Computed values

Formula & Symmetry & Case & Method & Result & experiment \\
\hline
Al$_3$LaTe$_6$ & I422, No. 97 & - & DFT (r2SCAN) & magnetic moment 0.00 μB/atom & - \\
InMg$_{14}$Ag$_4$SbTe$_{20}$ & I$\bar{4}$, No. 82 & - & r2SCAN+rVV10 & density 4.44 g cm⁻³; signed distance to the hull of all other phases (positive above) 55 meV per atom; cohesive energy 3.06 eV atom⁻¹ & - \\
RbK3Cu4Te4 & P-3m1 & - & the study of doping limits (r2SCAN, against HSE06's band edges) & p-type doping limit relative to the valence band maximum -1.21 eV; n-type dopability limit below the conduction-band minimum (CBM) 1.09 eV & - \\
HgTa$_4$Se & P4mm, No. 99 & - & r2SCAN+rVV10 & ΔE$_f$ -0.12 eV atom⁻¹ & - \\
Be$_4$CsAs$_3$ & R$\bar{3}$m, No. 166 & - & r2SCAN+rVV10 & magnetic moment 0.00 μB/atom & - \\
Ti$_6$In$_2$N$_7$ & R$\bar{3}$m, No. 166 & - & DFT (r2SCAN) & ΔE$_f$ -1.50 eV atom⁻¹ & - \\
HfWC2 & P63/mmc & (10-10) surface & DFT (r2SCAN) & surface formation energy 2.98 J m⁻² & - \\
AgCuPt$_2$Na$_2$ & C2/m, No. 12 & (10$\bar{1}$) face & DFT (r2SCAN) & H$_2$O adsorption energy ΔE$_{ads}$ in the molecular state from r2SCAN -0.67 eV & - \\
SnRhMg$_2$ & P6$_3$/mmc, No. 194 & - & DFT (r2SCAN) & K$_0$ 90 GPa & - \\
PtEr$_3$ & Pnma, No. 62 & - & DFT (r2SCAN) & ΔE$_f$ -0.81 eV atom⁻¹ & - \\
MoPd & P-3m1 & - & DFT (r2SCAN) & calculated E$_g$ 0.00 eV & - \\
GdSb8(BF4)7F36 & Pm & (001) surface & r2SCAN+rVV10 & surface formation energy 0.19 J m⁻² & - \\
Mo3S8 & P3m1 & - & r2SCAN+rVV10 & static relative permittivity ε$_r$ screening a point charge 7.4 & - \\
MgCuLiSiSe$_2$S$_2$ & P$\bar{4}$2$_1$m, No. 113 & - & DFT (r2SCAN) & calculated lowest direct bandgap 1.86 eV; calculated band gap including spin-orbit coupling 1.85 eV & - \\
Al$_4$CoFe$_3$ & P4/mmm, No. 123 & (104) face & DFT (r2SCAN) & surface formation energy 2.09 J m⁻² & - \\
K2NiF4-type barium orthoplumbate & - & - & hybrid DFT (HSE06) & calculated lowest direct bandgap 3.15 eV; calculated band gap including spin-orbit coupling 2.44 eV & band gap = 1.7 eV (tetragonal, powder) \\